formula  symmetry  system  functional  remark  result  experimental value
BiSbO₃  Pna2₁, no. 33  -  r2SCAN  -  ΔHf -1.36 eV atom⁻¹  -
Cu₃NbO₄  Cmmm, no. 65  -  r2SCAN+rVV10  -  net spin moment 0.00 μB/atom  -
CsCo4P3  P4mm  -  PBEsol  -  net spin moment 0.00 μB/atom  -
Mo₂Si₃As  P4mm, no. 99  -  r2SCAN  -  cell volume per atom 14.0 Å3/atom  -
SrB₂S₄  Cc, no. 9  -  r2SCAN  -  mass density 2.55 g cm⁻³; energy above the lowest-energy combination of other phases 14 meV atom⁻¹; cohesive energy per atom 4.80 eV atom⁻¹  -
NaHg₂  P6/mmm, no. 191  -  r2SCAN  -  resistivity ρ at 300 K 22.8 μΩ cm  -
ScOI  P2₁/c, no. 14  -  r2SCAN+D4  -  ΔHf -2.83 eV atom⁻¹  -
BaGa3Ge  I4mm  -  r2SCAN, for the best-conducting or the mean polarisation  -  lowest plasmon energy ħω_p (highest-conductivity or averaged polarization) 12.38 eV  -
LiSb₃O₄Cl₂  Amm2, no. 38  -  r2SCAN+rVV10  -  ΔHf -1.55 eV atom⁻¹  -
ThC₂  P3₁21, no. 152  -  r2SCAN+rVV10  -  cell volume per atom 15.4 Å3/atom  ThC2 (C2/c): volume = 14.69 Å³/atom (diffraction)
YZnAsO  P4/nmm  -  r2SCAN  -  incompressibility 83 GPa  -
ordered K₀.₅Na₀.₅IO₃  P2₁, no. 4  -  r2SCAN  -  ion-clamped dielectric constant (r²SCAN) 3.09  -
CsBiCdCl₆  P312, no. 149  -  HSE06  -  calculated energy gap 5.06 eV  -
LaOs₂GeSi  I4mm, no. 107  -  r2SCAN+rVV10  -  ΔHf -0.61 eV atom⁻¹  -
KNbN₂  I-42d, no. 122  temperature: 300, bands: hse06, carriers: holes, doping: 19  AMSET (r2SCAN's bands fitted to HSE06's, with spin-orbit coupling)  -  AMSET hole drift mobility at T = 300 K 26 cm² V⁻¹ s⁻¹; hole mobility μh at 300 K along the second-highest-mobility axis (AMSET) 30 cm² V⁻¹ s⁻¹; fraction of hole scattering due to polar phonons in the pure crystal at 300 K 88 %; polar optical phonon scattering rate of holes in the pure crystal at 300 K 53.8 per ps; μh (p = 10¹⁹ cm⁻³, 300 K, AMSET) 23 cm² V⁻¹ s⁻¹; AMSET-predicted p-type electrical conductivity at a carrier density of 10¹⁹ cm⁻³ and T = 300 K 37 S/cm  -
BaPbTi₂O₆  Amm2, no. 38  -  r2SCAN  -  ΔHf -2.97 eV atom⁻¹  -
Ge₂PoO₆  P-31m, no. 162  -  an optimally tuned hybrid (PBE-based)  -  tuned SR EXX fraction 23.7 %; second central moment of the Wannier function used in the tuning procedure 0.89 Å²  -
KAuTe  Pmma, no. 51  gap: HSE06, wavelength: 589, thickness: 500  r2SCAN+rVV10 with independent particles and HSE06's gap, at 589 nm  -  index of refraction at λ = 589 nm (if hν is below the direct bandgap) 2.65; birefringence at 589 nm (if below the direct band gap) 0.974  -
Li₂Th(CN₂)₃  P6₃22, no. 182  -  PBEsol  -  net spin moment 0.00 μB/atom  -
KIrS₂  R-3m, no. 166  temperature: 300, mass of: K, mass: 85.5  Boltzmann equation in r2SCAN, with K's mass set to 85.5  -  coherence fraction κC/(κP + κC) at 300 K from r2SCAN BTE calculations with one element's mass modified 1 %; r2SCAN BTE 4ph share of heat-carrying phonon scattering at T = 300 K with mass substitution on one element 21 %; phonon MFP at 50% κL accumulation at 300 K from the r2SCAN BTE with the atomic mass of one element modified 32.8 nm  -
CsLiHfTe₃  Cmcm, no. 63  -  r2SCAN  without LO-TO splitting  highest-frequency Γ mode without LO–TO splitting 385 cm⁻¹  -
potarite (PdHg)  P4/mmm, no. 123  -  r2SCAN+rVV10  -  mass density 14.85 g cm⁻³; cohesive energy per atom 2.86 eV atom⁻¹; electronic density of states at the Fermi level N(EF) 0.242 per eV per atom  density = 15.03 g/cm³ (potarite)
TlCdAsTe3  R3m  -  r2SCAN  -  cell volume per atom 32.8 Å3/atom  -
LiBiOS  P4/nmm  -  r2SCAN+D4  -  ΔHf -1.25 eV atom⁻¹  -